D022 NbPd₃, Na(Pd) center (site 1 of 2), site fraction 1/27; DFT (r2SCAN); lattice parameter a: 3.921 Å; unit-cell edge length c: 7.992 Å; average distance from the impurity site to the 12 nearest atoms: 2.821 Å; ΔV_atom/V_atom: 0.616 %
LaCuO₃ (Ama2, No. 40), Hf(La) center, site fraction 1/6; DFT (PBEsol); lattice parameter a: 5.361 Å; lattice constant b: 12.54 Å; unit-cell edge length c: 3.895 Å; average distance from the impurity site to the 8 nearest atoms: 2.241 Å; ΔV_atom/V_atom: -3.954 %
Pb₈Sn₄S₉BrSe₂ (Cm, No. 8), large pair separation; rVV10; lattice parameter a: 12.22 Å; lattice constant b: 17.12 Å; unit-cell edge length c: 12.83 Å; d_min(Br–Br): 7.405 Å
Ir₃Si (I4/mcm, No. 140), Ge(Si) center, doped with 25% germanium; DFT (r2SCAN); lattice parameter a: 5.254 Å; unit-cell edge length c: 8.030 Å; average distance from the impurity site to the 8 nearest atoms: 2.548 Å; ΔV_atom/V_atom: 1.028 %
Zr4CoNi3 (Pmm2); DFT (r2SCAN); lattice parameter a: 3.248 Å; lattice constant b: 4.052 Å; unit-cell edge length c: 9.958 Å
Cr₄Rh₄Ni₅ (I4/m, No. 87); DFT (r2SCAN); lattice parameter a: 9.210 Å; unit-cell edge length c: 3.623 Å; ρ_calc: 9.868 g/cm^3; average nearest-neighbor distance: 2.417 Å; shortest interatomic contact: 2.396 Å
ordered InP₀.₆₂₅As₀.₃₇₅ (P3m1, No. 156); DFT (r2SCAN); lattice parameter a: 4.221 Å; unit-cell edge length c: 27.74 Å
La₄Cu₂O (I4/mmm, No. 139), S(O) center, site fraction 1/5; DFT (r2SCAN); lattice parameter a: 5.096 Å; unit-cell edge length c: 14.31 Å; average distance from the impurity site to the 6 nearest atoms: 2.783 Å; ΔV_atom/V_atom: 3.827 %
RbKAuP (Ama2); DFT (r2SCAN); lattice parameter a: 6.319 Å; lattice constant b: 7.501 Å; unit-cell edge length c: 10.04 Å
MoNiAs (P6̄2m, No. 189), P(As) center (3-fold site), site fraction 1/9; DFT (r2SCAN); lattice parameter a: 5.961 Å; unit-cell edge length c: 3.867 Å; average distance from the impurity site to the 3 nearest atoms: 2.208 Å; ΔV_atom/V_atom: -1.005 %
ScAl₂N₃ (I4̄m2, No. 119), Sn(Al) center, site fraction 1/10; DFT (r2SCAN); lattice parameter a: 3.228 Å; unit-cell edge length c: 13.80 Å; average distance from the impurity site to the 4 nearest atoms: 2.081 Å; ΔV_atom/V_atom: 2.511 %
SrCo3Ge2 (P6/mmm), Pd substituting for Co, 1 in 18; DFT (r2SCAN); lattice parameter a: 5.487 Å; unit-cell edge length c: 3.544 Å; average distance from the impurity site to the 4 nearest atoms: 2.492 Å; ΔV_atom/V_atom: 1.172 %
BaCaPtAl (R3m, No. 160); DFT (r2SCAN); lattice parameter a: 4.366 Å; unit-cell edge length c: 24.54 Å
CoCuO₃ (R3̄, No. 148), Rh(Co) center, site fraction 1/8; DFT (r2SCAN); lattice parameter a: 4.868 Å; unit-cell edge length c: 13.33 Å; average distance from the impurity site to the 6 nearest atoms: 1.972 Å; ΔV_atom/V_atom: 1.805 %
Cs₂CaMnF₆ (Fm3̄m, No. 225), O(F) center, site fraction 1/18; hybrid DFT (HSE06); lattice parameter a: 8.836 Å; average distance from the impurity site to the 2 nearest atoms: 2.036 Å; ΔV_atom/V_atom: -1.806 %
CsSnF₃ (Pnma, No. 62); DFT (PBEsol) (remark: doubtful: this method may have relaxed the cell to another structure than the given one); lattice parameter a: 6.751 Å; lattice constant b: 4.509 Å; unit-cell edge length c: 14.44 Å; ρ_calc: 4.665 g/cm^3; average nearest-neighbor distance: 2.283 Å; shortest interatomic contact: 2.052 Å
Sr5PtAg2 (C2/c), Cd substituting for Ag, 25% Cd; DFT (r2SCAN); lattice parameter a: 18.51 Å; lattice constant b: 7.599 Å; unit-cell edge length c: 8.473 Å; average distance from the impurity site to the 8 nearest atoms: 3.527 Å; ΔV_atom/V_atom: 1.559 %
PuPt₂Si₂ (P4/nmm, No. 129); DFT (PBEsol) (remark: not the ground state); lattice parameter a: 4.179 Å; unit-cell edge length c: 9.782 Å
NiSe₂, nanosheet; hybrid DFT (HSE06); lattice parameter a: 3.475 Å; thickness d from the bottommost to the topmost atom: 2.496 Å
CrPd₄, (001) slab, approximately 8 Å thick; DFT (PBEsol) (remark: not the ground state); lattice parameter a: 6.087 Å; average nearest-neighbor distance: 2.651 Å; thickness d from the bottommost to the topmost atom: 5.747 Å
EuNiGe₃ (I4mm, No. 107); DFT (PBEsol); lattice parameter a: 4.286 Å; unit-cell edge length c: 9.723 Å; ρ_calc: 7.966 g/cm^3; average nearest-neighbor distance: 2.480 Å; shortest interatomic contact: 2.291 Å; vs observed: a = 4.339, c = 9.887 Å (BaNiSn3 type, polycrystal)
Ru₂FeAl (R3̄m, No. 166), Co(Fe) center, site fraction 1/8; DFT (PBEsol); lattice parameter a: 4.167 Å; unit-cell edge length c: 10.21 Å; average distance from the impurity site to the 8 nearest atoms: 2.544 Å; ΔV_atom/V_atom: -0.377 %
Ta3N5 (Cmcm); DFT (r2SCAN); lattice parameter a: 3.873 Å; lattice constant b: 10.26 Å; unit-cell edge length c: 10.30 Å; vs observed: a = 3.893, b = 10.264, c = 10.264 Å (diffraction, on the paper's own axes)
CsPbAs (Cm, No. 8), Rb(Cs) center, site fraction 1/12; DFT (r2SCAN); lattice parameter a: 7.585 Å; lattice constant b: 4.389 Å; unit-cell edge length c: 7.290 Å; average distance from the impurity site to the 3 nearest atoms: 3.418 Å; ΔV_atom/V_atom: -0.509 %
W3MoS7Te (P3m1), Cl substituting for S (site 2 of 7), 1 in 28; rVV10; lattice parameter a: 3.263 Å; unit-cell edge length c: 25.38 Å; average distance from the impurity site to the 3 nearest atoms: 2.575 Å; ΔV_atom/V_atom: 0.259 %
FrTlCl₃ (R3̄, No. 148), Ba(Fr) center, site fraction 1/6; DFT (PBEsol); lattice parameter a: 8.018 Å; unit-cell edge length c: 18.15 Å; ΔV_atom/V_atom: -0.486 %
Mg3ZrCu4 (R-3m); DFT (r2SCAN); lattice parameter a: 4.455 Å; unit-cell edge length c: 21.99 Å
Li4Sr3Si2N6 (C2/m); DFT (r2SCAN); lattice parameter a: 6.117 Å; lattice constant b: 9.648 Å; unit-cell edge length c: 6.193 Å; vs observed: a = 6.127 Å (single crystal, 200 K, single-crystal X-ray diffraction, on the paper's own axes)
Fe₆Pt₂PdNi (P4mm, No. 99); DFT (PBEsol); lattice parameter a: 2.673 Å; unit-cell edge length c: 17.46 Å; ρ_calc: 11.85 g/cm^3; average nearest-neighbor distance: 2.535 Å; mean nearest-neighbour (NN) distance of iron for a coordination number of 12: 2.592 Å
rhombohedral LaAlO₃, Hf(Al) center, site fraction 1/8; DFT (r2SCAN); lattice parameter a: 5.432 Å; unit-cell edge length c: 13.27 Å; average distance from the impurity site to the 6 nearest atoms: 2.025 Å; ΔV_atom/V_atom: 3.625 %
ZrGeO4 (I41/a), Ce substituting for Zr, 1 in 4; DFT (PBEsol); lattice parameter a: 4.911 Å; unit-cell edge length c: 10.69 Å; average distance from the impurity site to the 8 nearest atoms: 2.315 Å; ΔV_atom/V_atom: 3.350 %
Ag₃O₂ (R3̄m, No. 166); DFT (r2SCAN); lattice parameter a: 6.508 Å; unit-cell edge length c: 6.764 Å; ρ_calc: 7.140 g/cm^3; average nearest-neighbor distance: 2.025 Å; mean nearest-neighbour (NN) distance of silver for a coordination number of 2: 2.025 Å